According to PBEsol, ZrHfCN(11-20) surface (R3m) (8.1 Å film) has a nearest-neighbor distance averaged over all atoms of 2.184 Å, a geometric slab thickness excluding atomic radii of 6.455 Å and a shortest nearest-neighbor distance of 2.118 Å.
At the r2SCAN+rVV10 level, Pb substituting for Sb in IrSb3 (Im-3) (1 in 24) shows a computed maximum gap around the Fermi energy of 0.231 eV and a computed energy of the lowest unoccupied state relative to the highest occupied state of 0.000 eV.
At the r2SCAN+D3(BJ) level, a sheet of β-InSe (P63/mmc) (1 layer) shows an energy of cleavage of 0.25 J/m^2.
As measured, Ta2O5 (Amm2) has a band gap of 4.0 eV (powder, diffuse reflectance). According to HSE06@PBE, B-Ta2O5 (C2/c) has a computed lowest direct bandgap of 5.243 eV.
According to RPBE, TiSiC2(11-20) surface (P3m1) (6.5 Å film) has a VBM depth below vacuum of 4.04 eV.
According to WC, Ga3InAs3Sb(010) surface (Cm) (4.2 Å film) (remark: doubtful: it includes the strain energy of another functional's geometry) has a surface energy σ of 0.46 J/m^2.
At the r2SCAN level, CuY(110) surface (Pm-3m) (9.7 Å film) shows an electron work function of 3.26 eV.
At the MS2 level, AlInSc3N5(110) surface (I4mm) (6.7 Å film) (remark: doubtful: it includes the strain energy of another functional's geometry) shows a surface energy σ of 1.10 J/m^2.
According to PET-MAD-S 1.6 (machine-learned potential), neutral Cu on the Sn site (Cu_{Sn}) (site 4 of 6) in Sn2CuAu (P3m1) (36-atom cell, from the pure elements) has a defect formation energy of 1.25 eV.
According to PBE, cubic TaC(001) surface (9.0 Å film) has a mean density of states in a window of roughly ±0.2 eV centred on EF of 0.303 states/eV per atom.
At the PET-MAD-S 1.6+D3(BJ) (machine-learned potential) level, fluorite CdF2(111) surface (Fm-3m) (9.5 Å film) shows a surface energy σ of 0.62 J/m^2.
At the r2SCAN level, Pt2GeSi (Pmc2_1) shows a mean density of states in a window of roughly ±0.2 eV centred on EF of 0.230 states/eV per atom.
Experimentally, InN (P63mc) has an electron affinity of 5.8 eV. According to PBEsol, InN(110) surface (F-43m) (10.6 Å film) has an electron affinity of 4.84 eV.
At the PBE level, a slab model of the (110) surface of K (about 11 Å thick, with Pb for the outermost K) shows an electron work function of 4.28 eV.
According to PBEsol, inverse perovskite PbCa3O has a bulk modulus K of 57 GPa.
When bulk Sb2S3 (Pnma) is measured, the band gap is 1.68 eV. At the PBE+D3(BJ) level, a 2D form of Sb2S3 (Pnma) (1 layer) shows a computed band gap of 1.18 eV.